1. lead zinc sulfide (PbZnS2) (No. 156): rev-vdW-DF2 a 3.912 Å, cell length c 7.889 Å, crystallographic density D_x 5.346 g/cc, avg. NN distance r_NN 2.468 Å
2. TiZrSrBaO6 (No. 47): DFT (PBE) a 4.116 Å, unit-cell parameter b 5.771 Å, cell length c 5.775 Å, crystallographic density D_x 5.570 g/cc, avg. NN distance r_NN 2.183 Å
3. intermetallic Ag2CuSn (No. 187), at p = 4 GPa: DFT (r2SCAN) a 3.009 Å, cell length c 17.68 Å, crystallographic density D_x 9.531 g/cc, avg. NN distance r_NN 2.755 Å
4. scandium gold silicide (ScAuSi) (No. 187): DFT (PBE) a 4.255 Å, cell length c 6.855 Å, crystallographic density D_x 8.343 g/cc, avg. NN distance r_NN 2.627 Å; vs experiment: a = 4.212, c = 6.803 Å (diffraction)
5. B2TaNbO8 (I-4m2): DFT-LDA a 6.175 Å, cell length c 5.457 Å, crystallographic density D_x 6.759 g/cc, avg. NN distance r_NN 1.555 Å, minimum distance from O to its nearest neighbors 1.460 Å, largest O–ligand distance in the first coordination shell 1.462 Å
6. copper zinc tin oxide (Cu2ZnSnO4) (No. 99): r²SCAN+D3(BJ) a 3.830 Å, cell length c 7.430 Å, crystallographic density D_x 5.717 g/cc, avg. NN distance r_NN 1.982 Å, minimum distance from Zn to its nearest neighbors 1.974 Å, largest Zn–ligand distance in the first coordination shell 1.974 Å
7. tantalum tin selenide (Ta4SnSe10) (No. 160), +1.2% biaxial strain parallel to (0001): PBE+D3(BJ) a 3.520 Å, cell length c 93.38 Å, crystallographic density D_x 8.113 g/cc, avg. NN distance r_NN 2.634 Å, minimum distance from Se to its nearest neighbors 2.614 Å, largest Se–ligand distance in the first coordination shell 2.705 Å
8. GeSiN2O (No. 8), -2.25% biaxial strain parallel to (100): DFT (PBEsol) a 10.19 Å, unit-cell parameter b 2.916 Å, cell length c 4.672 Å, crystallographic density D_x 3.879 g/cc, avg. NN distance r_NN 1.699 Å, minimum distance from Ge to its nearest neighbors 1.767 Å
9. niobium vanadium carbide (NbVC) (No. 156): DFT (PBE) a 3.027 Å, cell length c 4.761 Å, crystallographic density D_x 6.851 g/cc, avg. NN distance r_NN 2.095 Å
10. PbSb2O6 (No. 166), at p = 1.5 GPa: DFT (PBE) a 10.53 Å, cell length c 11.24 Å, crystallographic density D_x 7.567 g/cc, avg. NN distance r_NN 2.061 Å, minimum distance from Pb to its nearest neighbors 2.418 Å, largest Pb–ligand distance in the first coordination shell 2.823 Å
11. zinc tin oxide (Zn2Sn3O8) (No. 12), at p = 3 GPa: DFT (PBEsol) a 9.720 Å, unit-cell parameter b 6.110 Å, cell length c 5.394 Å, crystallographic density D_x 6.469 g/cc, avg. NN distance r_NN 2.017 Å, minimum distance from Sn to its nearest neighbors 2.028 Å
12. lithium magnesium manganese oxide (LiMg6MnO8) (No. 123): DFT (PBEsol) a 4.196 Å, cell length c 8.399 Å, crystallographic density D_x 3.769 g/cc, avg. NN distance r_NN 2.024 Å, minimum distance from Li to its nearest neighbors 2.098 Å, largest Li–ligand distance in the first coordination shell 2.291 Å
13. Pt5Pd3Si8 (Pm), -1% uniaxial strain along [001]: DFT (PBEsol) a 5.572 Å, unit-cell parameter b 3.580 Å, cell length c 11.81 Å, crystallographic density D_x 10.71 g/cc, avg. NN distance r_NN 2.424 Å, minimum distance from Pt to its nearest neighbors 2.417 Å
14. GaInPAs (No. 160), -0.5% biaxial strain parallel to (0001): DFT (PBEsol) a 4.049 Å, cell length c 20.18 Å, crystallographic density D_x 5.050 g/cc, avg. NN distance r_NN 2.466 Å, minimum distance from In to its nearest neighbors 2.542 Å, largest In–ligand distance in the first coordination shell 2.559 Å
15. Cd2ZnTe3 (I-4m2), -2% uniaxial strain along [001]: DFT (PBEsol) a 4.517 Å, cell length c 18.77 Å, crystallographic density D_x 5.839 g/cc, avg. NN distance r_NN 2.725 Å, minimum distance from Cd to its nearest neighbors 2.792 Å, largest Cd–ligand distance in the first coordination shell 2.797 Å
16. Ni8GeSi3 (No. 44): DFT (PBEsol) a 3.895 Å, unit-cell parameter b 9.881 Å, cell length c 6.754 Å, crystallographic density D_x 8.004 g/cc, avg. NN distance r_NN 2.312 Å, minimum distance from Ni to its nearest neighbors 2.220 Å
17. 15R-SiC: DFT (PBEsol) a 2.930 Å, cell length c 42.62 Å, crystallographic density D_x 3.152 g/cc, avg. NN distance r_NN 1.834 Å, minimum distance from Si to any other atom 1.827 Å; vs experiment: a = 3.08, c = 37.82 Å (15R), density 3.21 g/cm³ (15R)
18. WMoS3Te (P3m1): PBE+D3(BJ) a 3.232 Å, cell length c 12.45 Å, crystallographic density D_x 7.427 g/cc, avg. NN distance r_NN 2.462 Å, minimum distance from S to its nearest neighbors 2.407 Å, largest S–ligand distance in the first coordination shell 2.421 Å
19. trigonal Te (P3121), -0.75% uniaxial strain along [11-20]: DFT (PBEsol) a 4.312 Å, cell length c 5.974 Å, crystallographic density D_x 6.640 g/cc, avg. NN distance r_NN 2.912 Å, minimum distance from Te to its nearest neighbors 2.911 Å, largest Te–ligand distance in the first coordination shell 2.914 Å; vs experiment: unstrained Te (hexagonal chains, P3121): density 6.25 g/cm³ (298 K); unstrained Te (α, P3121): a = 4.45, c = 5.93 Å
20. hafnium titanium oxide (HfTi3O8) (No. 12), +1.5% biaxial strain parallel to (100): DFT (PBEsol) a 9.093 Å, unit-cell parameter b 6.119 Å, cell length c 4.723 Å, crystallographic density D_x 5.688 g/cc, avg. NN distance r_NN 1.971 Å, minimum distance from Ti to its nearest neighbors 1.950 Å
21. tantalum niobium silicide (Ta2NbSi6) (No. 21), +1% biaxial strain parallel to (001): DFT (PBEsol) a 4.813 Å, unit-cell parameter b 8.338 Å, cell length c 6.538 Å, crystallographic density D_x 7.890 g/cc, avg. NN distance r_NN 2.567 Å, minimum distance from Nb to its nearest neighbors 2.598 Å
22. potassium lithium niobium sulfide (KLiNb2S6) (No. 155): DFT (PBEsol) a 6.590 Å, cell length c 16.34 Å, crystallographic density D_x 3.439 g/cc, avg. NN distance r_NN 2.471 Å
23. Na6Cl5Br (No. 65), -0.5% biaxial strain parallel to (010): DFT (PBE) a 5.722 Å, unit-cell parameter b 17.27 Å, cell length c 5.719 Å, crystallographic density D_x 2.322 g/cc, avg. NN distance r_NN 2.838 Å, minimum distance from Na to its nearest neighbors 2.794 Å
24. indium gallium arsenide (In2Ga3As5) (No. 160), -1% biaxial strain parallel to (0001): DFT (PBE) a 4.151 Å, cell length c 51.69 Å, crystallographic density D_x 5.253 g/cc, avg. NN distance r_NN 2.528 Å, minimum distance from In to its nearest neighbors 2.604 Å, largest In–ligand distance in the first coordination shell 2.672 Å
25. dysprosium iron germanide (DyFe9Ge4) (No. 140): DFT (PBE) a 8.037 Å, cell length c 11.79 Å
26. Ga3InTe2Se2 (No. 156): PBE+D3(BJ) a 3.992 Å, cell length c 16.50 Å, crystallographic density D_x 5.376 g/cc, avg. NN distance r_NN 2.580 Å, minimum distance from In to its nearest neighbors 2.611 Å, largest In–ligand distance in the first coordination shell 2.652 Å
27. zirconium nickel silicide (ZrNiSi2) (No. 123): DFT (PBE) a 3.946 Å, cell length c 3.753 Å, crystallographic density D_x 5.856 g/cc, avg. NN distance r_NN 2.723 Å
28. HfSn2SiO8 (Pm): DFT (PBEsol) a 4.626 Å, unit-cell parameter b 3.096 Å, cell length c 9.346 Å, crystallographic density D_x 7.098 g/cc, avg. NN distance r_NN 1.942 Å, β (conventional cell) 91.22 degrees
29. GeSi4 (Imma): DFT (PBE) a 3.904 Å, unit-cell parameter b 3.904 Å, cell length c 27.57 Å, crystallographic density D_x 2.925 g/cc, avg. NN distance r_NN 2.381 Å
30. lithium osmium oxide (LiOsO3) (No. 167), -1.5% biaxial strain parallel to (0001): DFT (PBE) a 5.070 Å, cell length c 13.46 Å, crystallographic density D_x 8.153 g/cc, avg. NN distance r_NN 1.897 Å, minimum distance from O to its nearest neighbors 1.882 Å, largest O–ligand distance in the first coordination shell 1.956 Å; vs experiment: unstrained LiOsO3 (R-3c): a = 5.064, c = 13.211 Å (300 K, neutron powder diffraction)
31. Nb3Ta3C2N (No. 143): DFT (r2SCAN) a 5.376 Å, cell length c 4.939 Å, crystallographic density D_x 11.54 g/cc, avg. NN distance r_NN 2.169 Å
32. SbNbTe4 (P-6m2), at 1 GPa: PBE+D3(BJ) a 3.634 Å, cell length c 14.07 Å, crystallographic density D_x 7.484 g/cc, avg. NN distance r_NN 2.911 Å, minimum distance from Sb to its nearest neighbors 3.035 Å, largest Sb–ligand distance in the first coordination shell 3.035 Å